Formula  Space group  Functional  Result  experiment
Ba$_{2}$Mg$_{2}$CuP$_{3}$  P6$_{3}$/mmc, no. 194  r2SCAN meta-GGA  effective mass of electrons in the (001) plane 0.59 mₑ; c-axis electron effective mass 16 mₑ  -
3R-WSe2  R3m  r2SCAN shifted to the HSE06 gap + SOC  long-wavelength refractive index 3.45; electronic contribution to the dielectric constant 11.9; index of refraction n for 589 nm light 4.09; long-wavelength birefringence 0.691; birefringence at a wavelength of 589 nm 1.214; energy at which direct absorption first reaches 1 per micrometre 1.73 eV  WSe2 (P63/mmc): refractive index 4.5 (at 589 nm, only one index listed); WSe2 (layered, uniaxial, P63/mmc): size of the birefringence 1.34 (at 1550 nm, optically negative, spectroscopic ellipsometry)
NaMo$_{3}$O$_{4}$(PO$_{4}$)$_{3}$  P$\bar{1}$, no. 2  r2SCAN+U  electron effective mass in a direction tilted 6 degrees from the a axis 3.3 mₑ; effective mass of electrons (10° from the normal to the a–c plane) 19 mₑ  -
Rb$_{2}$U$_{3}$O$_{8}$(TeO$_{3}$)$_{2}$  P$\bar{1}$, no. 2  r2SCAN meta-GGA  m$_{h}$* at 7° from [1$\bar{1}$0] 3.5 mₑ; m$_{h}$* at 8° from [110] 5.0 mₑ; hole eff. mass (10° from ab-plane normal) 6.7 mₑ  -
WTeS  F$\bar{4}$3m, no. 216  r2SCAN meta-GGA  formation energy -0.44 eV atom⁻¹  -
Pu(IO3)4  P42/n  r2SCAN+rVV10  Pu local moment 3.64 μ_B  -
V$_{3}$WFe$_{2}$  P4/mmm, no. 123  r2SCAN meta-GGA  absorptive part of the interband relative permittivity at 0.5 eV 55; absorptive part of the interband relative permittivity at 0.75 eV 43; absorptive part of the interband relative permittivity at 1 eV 36; absorptive part of the interband relative permittivity at 1.25 eV 30; absorptive part of the interband relative permittivity at 1.5 eV 29; absorptive part of the interband relative permittivity at 2 eV 26  -
K$_{2}$PdTe$_{3}$O$_{12}$  R$\bar{3}$m, no. 166  r2SCAN shifted to the HSE06 gap  long-wavelength refractive index 2.01; electronic contribution to the dielectric constant 4.02; index of refraction n for 589 nm light 2.09; long-wavelength birefringence 0.026; birefringence at a wavelength of 589 nm 0.039; reciprocal dispersive power 15  -